TiGe<sub>2</sub>O<sub>6</sub> in No. 21 was studied in rigid-ion Morse (force field), where its mean atomic volume equals 17.8 Å³ per atom.
Within MACE-MPA-0 (machine-learned potential), NbFeCoSi in No. 216 is found to have a mean atomic volume of 12.1 Å³ per atom.
Pd<sub>2</sub>Au<sub>3</sub>Cu<sub>2</sub>Si<sub>3</sub> in No. 10 was studied in PET-OMat-S (machine-learned potential), where its mean atomic volume equals 15.8 Å³ per atom.
ordered InTe₀.₂₅Se₀.₂₅S₀.₅ in #8 was studied in PET-OMAD-S+D3(BJ) (machine-learned potential), where its mean atomic volume equals 27.6 Å³ per atom.
Within GGA-PBE, Fe<sub>2</sub>PtPdB<sub>2</sub> in No. 42 is found to have a mean atomic volume of 10.9 Å³ per atom.
Measurements on S (Fddd) find a volume of 25.76 Å³/atom (298 K, diffraction). Within PBE+D3(BJ), elemental sulfur in No. 5 is found to have a mean atomic volume of 23.8 Å³ per atom.
When KCl (Fm-3m) is measured, the volume is 30.94 Å³/atom (diffraction). Within PBE+D3(BJ), KCl in Pm-3m is found to have a mean atomic volume of 26.5 Å³ per atom.
Within GGA-PBEsol, AlGaAsSb in Pm is found to have a mean atomic volume of 25.8 Å³ per atom.